1. CS2 (Cmce), at 4 GPa: r2SCAN+D3(BJ) (remark: without LO-TO splitting) highest optical phonon frequency at Γ 1579 cm-1; vs lab value: CS2 (Cmce) at ambient pressure: highest zone-centre phonon 1530 cm⁻¹ (ATR infrared)
2. MgPd₅Ag₂ (I4/mmm, tetragonal): HSE06 (remark: without LO-TO splitting) highest optical phonon frequency at Γ 242 cm-1